Simulation summary

r²SCAN+rVV10 predicts that VSnS2Se2 [P3m1, #156] (-0.8% biaxial strain in the (0001) plane) has a computed E_g of 0.00 eV.
r²SCAN predicts that Hf2Nb3N5 [R-3m, #166] (at 20 GPa) has an average volume per atom of 10.5 Å3/atom.
GGA-PBE predicts that Fe6TeSe5 [R3, #146] (at 8 GPa) has an a-axis length of 6.176 Å, a density ρ of 7.473 g/cm³, an average nearest-neighbor distance of 2.417 Å and a dilatation ΔV/V of -10.75 %.
GGA-PBEsol predicts that TiSi2 [Fm-3m] has an average volume per atom of 16.9 Å3/atom. In the lab, TiSi2 (Fddd) shows a volume of 14.14 Å³/atom (diffraction).
GGA-PBEsol predicts that FePCl [Pmn21, #31] has a formation energy from the elements of -0.50 eV atom⁻¹.
PBE+rVV10L predicts that NbMo2S3Se3 [P3m1, #156] (+0.75% biaxial strain in the (0001) plane) has a density of states within about 0.2 eV of the Fermi energy of 0.292 states/eV per atom.
GGA-PBE gives a sheet of SbVSe4 (-1.6% uniaxial strain in its plane, at right angles to a shortest lattice vector) a density of states within about 0.2 eV of the Fermi energy of 0.662 states/eV per atom and a largest atomic spin magnetic moment of 0.902 μB.
GGA-PBE predicts that Rb2La2Sb2O [Imm2, #44] (on the lattice of K2La2Sb2O) has an average nearest-neighbor distance of 2.831 Å and a mean first-shell distance ⟨R⟩ for the Rb site of 3.542 Å.